At the DFT (r2SCAN) level, AlIr2Sc (Fm-3m, cubic) shows a phonon-limited resistivity at 300 K of 8.4 μΩ cm.
According to DFT-PBEsol, FNiPYb (P4/nmm, tetragonal) has a phonon-limited resistivity at 300 K of 32.6 μΩ cm.
In the lab, AlNSc3 (Pm-3m) shows a resistivity of 41.2 μΩ cm (single crystal, film, 295 K). At the DFT (r2SCAN) level, inverse perovskite AlNSc3 shows a phonon-limited resistivity at 300 K of 22.7 μΩ cm.
According to DFT-PBEsol, IrLi3Pd2 (P-6m2, hexagonal) has a phonon-limited resistivity at 300 K of 5.4 μΩ cm.
In experiments on CuCo2S4 (Fd-3m), the resistivity is 400 μΩ cm (295 K, room-temperature literature value). According to DFT-PBEsol, spinel copper cobalt sulfide has a phonon-limited resistivity at 300 K of 145.0 μΩ cm.
According to DFT (r2SCAN), V2AuC (P63/mmc) has a phonon-limited resistivity at 300 K of 17.9 μΩ cm.
According to DFT-PBEsol, GaLa3N (R-3c, rhombohedral) has a phonon-limited resistivity at 300 K of 56.9 μΩ cm.
At the DFT (r2SCAN) level, LaAuSiH (P3m1) shows a phonon-limited resistivity at 300 K of 55.6 μΩ cm.
According to DFT-PBEsol, Cu2LiP2Y (P-3m1, trigonal) has a phonon-limited resistivity at 300 K of 27.8 μΩ cm.
According to DFT-PBEsol, CeNi4Si (Cmmm, orthorhombic) has a phonon-limited resistivity at 300 K of 21.0 μΩ cm.
According to DFT (r2SCAN), AcKNb2O6 (P4/mmm, tetragonal) has a phonon-limited resistivity at 300 K of 23.1 μΩ cm.
At the DFT (r2SCAN) level, Be3CuNiZn (R3m, rhombohedral) shows a phonon-limited resistivity at 300 K of 11.3 μΩ cm.
According to DFT-PBEsol, BeHfSi (P63/mmc, hexagonal) has a phonon-limited resistivity at 300 K of 13.4 μΩ cm.
At the DFT (r2SCAN) level, Ta2WRe (Fm-3m) shows a phonon-limited resistivity at 300 K of 4.5 μΩ cm.
At the DFT-PBEsol level, Pt2SrZn3 (P6/mmm, hexagonal) shows a phonon-limited resistivity at 300 K of 10.9 μΩ cm.
At the DFT (r2SCAN) level, N3SSc4 (R-3m, rhombohedral) shows a phonon-limited resistivity at 300 K of 19.3 μΩ cm.
At the DFT (r2SCAN) level, HTi6 (P-31m, trigonal) shows a phonon-limited resistivity at 300 K of 116.0 μΩ cm.
At the DFT-PBEsol level, GaHf2Sb3 (P-4m2, tetragonal) shows a phonon-limited resistivity at 300 K of 26.8 μΩ cm.
According to DFT (r2SCAN), AsSiTi (P4/nmm, tetragonal) has a phonon-limited resistivity at 300 K of 22.3 μΩ cm.
At the DFT-PBEsol level, B2BaRu2 (I4/mmm, tetragonal) shows a phonon-limited resistivity at 300 K of 104.6 μΩ cm.
At the DFT (r2SCAN) level, BeMgSi (P4/nmm, tetragonal) shows a phonon-limited resistivity at 300 K of 37.1 μΩ cm.
According to DFT (r2SCAN), AlPtTh (P-62m, hexagonal) has a phonon-limited resistivity at 300 K of 38.2 μΩ cm.
According to DFT-PBEsol, BeLi2Si (R-3m, rhombohedral) has a phonon-limited resistivity at 300 K of 25.6 μΩ cm.
In experiments on ScAs (Fm-3m), the resistivity is 219 μΩ cm (powder, 300 K, four-lead). At the DFT-PBEsol level, rock-salt scandium arsenide shows a phonon-limited resistivity at 300 K of 14.2 μΩ cm.
At the DFT (r2SCAN) level, Ag10CaP2 (I4/mmm, tetragonal) shows a phonon-limited resistivity at 300 K of 11.2 μΩ cm.
At the DFT (r2SCAN) level, As2KRh2 (I4/mmm, tetragonal) shows a phonon-limited resistivity at 300 K of 23.9 μΩ cm.
According to DFT (r2SCAN), Al2SrZn2 (I4/mmm, tetragonal) has a phonon-limited resistivity at 300 K of 10.5 μΩ cm.
According to DFT-PBEsol, CGaNbZr (P-6m2, hexagonal) has a phonon-limited resistivity at 300 K of 44.7 μΩ cm.
At the DFT-PBEsol level, CaCu5-type Pt5Sr shows a phonon-limited resistivity at 300 K of 15.8 μΩ cm.
According to DFT-PBEsol, CClSc2 (P63/mmc, hexagonal) has a phonon-limited resistivity at 300 K of 28.1 μΩ cm.
At the DFT (r2SCAN) level, CuBe2 (Fd-3m) shows a phonon-limited resistivity at 300 K of 4.8 μΩ cm.
According to DFT-PBEsol, Rh4Tc (R-3m, rhombohedral) has a phonon-limited resistivity at 300 K of 9.0 μΩ cm.